Simulation summary

Q: What does MEAM (force field) give for CoCu (No. 187)?
A: The polycrystalline shear modulus in the Voigt-Reuss-Hill approximation is 63.60 GPa, the modulus of elasticity (Hill average) is 172.3 GPa, the elastic stiffness constant C11 is 297.5 GPa, the elastic stiffness constant C12 is 152.4 GPa, the elastic stiffness constant C13 is 146.6 GPa and the elastic stiffness constant C33 is 287.7 GPa.

Q: What does PET-MAD-S 1.6 (machine-learned potential) give for SnSi4C5 (No. 160)?
A: The polycrystalline shear modulus in the Voigt-Reuss-Hill approximation is 148.3 GPa, the modulus of elasticity (Hill average) is 354.5 GPa, the elastic stiffness constant C11 is 420.8 GPa, the elastic stiffness constant C12 is 95.18 GPa, the elastic stiffness constant C13 is 58.07 GPa and the elastic stiffness constant C33 is 479.2 GPa.

Q: What does PBEsol give for chalcopyrite MgSiN2 (No. 122)?
A: The polycrystalline shear modulus in the Voigt-Reuss-Hill approximation is 96.57 GPa, the modulus of elasticity (Hill average) is 245.8 GPa, the elastic stiffness constant C11 is 312.3 GPa, the elastic stiffness constant C12 is 97.93 GPa and the elastic stiffness constant C13 is 156.9 GPa.
In experiments on MgSiN2 (Pna21), the shear modulus is 113 GPa (powder) and the Young's modulus is 281 GPa (powder).

Task: estimate the SevenNet-l3i5 (machine-learned potential) result for Hg2BeSeTe2 (No. 119).
Answer: polycrystalline shear modulus in the Voigt-Reuss-Hill approximation 15.36 GPa, modulus of elasticity (Hill average) 41.34 GPa, elastic stiffness constant C11 68.12 GPa, elastic stiffness constant C12 25.54 GPa, elastic stiffness constant C13 38.04 GPa and elastic stiffness constant C33 62.17 GPa

Q: What does SevenNet-0 (machine-learned potential) give for cinnabar HgTe (P3121)?
A: The polycrystalline shear modulus in the Voigt-Reuss-Hill approximation is 7.60 GPa, the modulus of elasticity (Hill average) is 20.54 GPa, the elastic stiffness constant C11 is 29.13 GPa, the elastic stiffness constant C12 is 15.04 GPa, the elastic stiffness constant C13 is 20.97 GPa and the elastic stiffness constant C33 is 43.69 GPa.
Measurements on HgTe (F-43m) find a shear modulus of 14.6 GPa (290 K, Hill average from single-crystal stiffnesses) and a Young's modulus of 39.4 GPa (290 K, Hill average from single-crystal stiffnesses).

Q: What does PBEsol give for CsCl-type IrAl?
A: The polycrystalline shear modulus in the Voigt-Reuss-Hill approximation is 100.5 GPa, the modulus of elasticity (Hill average) is 265.6 GPa, the elastic stiffness constant C11 is 331.5 GPa, the elastic stiffness constant C12 is 208.0 GPa and the elastic stiffness constant C44 is 139.2 GPa.

Q: What does r2SCAN give for cubic MoO3?
A: The polycrystalline shear modulus in the Voigt-Reuss-Hill approximation is 123.4 GPa, the modulus of elasticity (Hill average) is 314.3 GPa, the elastic stiffness constant C11 is 589.7 GPa, the elastic stiffness constant C12 is 52.03 GPa and the elastic stiffness constant C44 is 68.82 GPa.

Q: What does optB88-vdW give for 1T-HfSe2 (P-3m1)?
A: The polycrystalline shear modulus in the Voigt-Reuss-Hill approximation is 22.85 GPa, the modulus of elasticity (Hill average) is 56.30 GPa, the elastic stiffness constant C11 is 119.9 GPa, the elastic stiffness constant C12 is 24.90 GPa and the elastic stiffness constant C13 is 9.89 GPa.

Task: estimate the EAM (force field) result for Ti2PdAg (Pmm2).
Answer: polycrystalline shear modulus in the Voigt-Reuss-Hill approximation 34.68 GPa, modulus of elasticity (Hill average) 95.23 GPa, Poisson's ratio (Hill) 0.373, longitudinal sound speed in the polycrystalline material 4.785 km/s, isotropic aggregate V_S 2.152 km/s and elastic Debye temperature θ_D 280.0 K

Q: What does PBE+D4 give for wurtzite InAs (P63mc) (remark: doubtful)?
A: The polycrystalline shear modulus in the Voigt-Reuss-Hill approximation is 22.12 GPa, the modulus of elasticity (Hill average) is 58.40 GPa, the elastic stiffness constant C11 is 84.26 GPa, the elastic stiffness constant C12 is 46.49 GPa, the elastic stiffness constant C13 is 29.56 GPa and the elastic stiffness constant C33 is 107.3 GPa.
In the lab, InAs (F-43m) shows a shear modulus of 30.5 GPa (isotropic average) and a Young's modulus of 74 GPa.

Task: estimate the PET-OMAD-S (machine-learned potential) result for W3HfO8 (P2/m).
Answer: polycrystalline shear modulus in the Voigt-Reuss-Hill approximation 101.6 GPa and modulus of elasticity (Hill average) 269.2 GPa

Task: estimate the LDA result for gamma-Si3N4.
Answer: polycrystalline shear modulus in the Voigt-Reuss-Hill approximation 263.9 GPa, modulus of elasticity (Hill average) 614.6 GPa and ΔE (vs. P63/m phase) 26.49 meV atom⁻¹
Measurements on it find a shear modulus of 148 GPa (γ, spinel, nanoindentation) and a Young's modulus of 583.8 GPa (cubic spinel (gamma), ceramic, Brillouin scattering).